Calculated properties

Compound, Symmetry, System, Functional, Remark, Result, experimental value
tetragonal BaSrCu2S2F2, P4mm, -, HSE06, -, computed minimum direct band gap 2.902 eV, -
monoclinic Sb4O2S2TeSe, Cm, +2% axial strain along [010] at fixed cross-section, HSE06+D3(BJ), -, computed minimum direct band gap 1.419 eV, -
orthorhombic K2PtS2, Immm, -, M06, -, computed minimum direct band gap 4.122 eV, -
tetragonal Cs2ZnH4, I4/mmm, -, WC, -, computed minimum direct band gap 1.911 eV, -
RbLiCaTe2, I-4m2, -, SCAN, -, computed minimum direct band gap 3.027 eV, -
ScHfTaO6, P42nm, +3% uniaxial strain along [100], GW (G0W0 from r2SCAN), -, computed minimum direct band gap 5.332 eV, -
ZnN6, C2, -, HSE06, -, computed minimum direct band gap 5.308 eV, -
MgZnO2, P3m1, -, HSE06, -, computed minimum direct band gap 3.520 eV, "MgZnO2 (alloy, P63mc): band gap = 4.5 eV (film)"
orthorhombic InS, Pnnm, -, WC, doubtful: the result may owe much to the strain of another method's geometry, computed minimum direct band gap 1.644 eV, "smallest direct gap = 2.58 eV (orthorhombic, single crystal, 10 K, optical absorption)"
4H-ZnS, -, -, LDA, -, computed minimum direct band gap 2.196 eV, band gap = 3.85 eV (4H)
triclinic Zn6S2Te3Se, P1, -, HISS, -, computed minimum direct band gap 2.630 eV; hole conductivity effective mass (directional harmonic mean) 0.364 m0, -
CuAu-I ordered InGaAs2, P-4m2, -, SCAN+rVV10, doubtful: the gap is so narrow that the bands may be crossed or inverted, computed minimum direct band gap 0.129 eV, "Ga0.5In0.5As (alloy, F-43m): band gap = 0.75 eV"
MgSiO3 post-perovskite, Cmcm, -, r2SCAN, -, computed minimum direct band gap 6.022 eV, "MgSiO3 (enstatite, Pbca): band gap = 8.8 eV (300 K, normal-incidence specular reflectance)"
hexagonal Al5C3N, P6_3mc, -, HISS, -, computed minimum direct band gap 2.926 eV, -
tetragonal B3As2Sb, I-4m2, -, PBEsol, -, computed minimum direct band gap 0.817 eV, -
Mg2Al2O5, Ima2, -, r2SCAN, -, computed minimum direct band gap 4.133 eV, -
monoclinic Zn4AsPN6, Cm, -, HSE06, -, computed minimum direct band gap 4.021 eV, -
monoclinic Y4S2TeSeH4, C2/m, -, r2SCAN, -, computed minimum direct band gap 2.299 eV, -
AlSiP, P3m1, -, evGW0@PBEsol, -, computed minimum direct band gap 2.713 eV, -
RbKCdTe2, I-4m2, -, LDA, -, computed minimum direct band gap 0.539 eV, -
BaAlGaB2O7, R3, +1.2% uniaxial strain along [11-20], HSE06, -, computed minimum direct band gap 6.136 eV, -
monoclinic BeCd4Se2Te3, Cm, -, r2SCAN+rVV10, -, computed minimum direct band gap 1.091 eV, -
RbCdCl3, P63/mmc, -1.5% biaxial strain in the (10-10) plane, ωB97X, -, computed minimum direct band gap 9.697 eV, -
tetragonal HfO2, -, under biaxial strain of +1.5% in the (110) plane, v2-sregTM, -, computed minimum direct band gap 4.798 eV, "unstrained HfO2 (monoclinic, P21/c): smallest direct gap = 5.61 eV (powder, 300 K, diffuse reflectance)"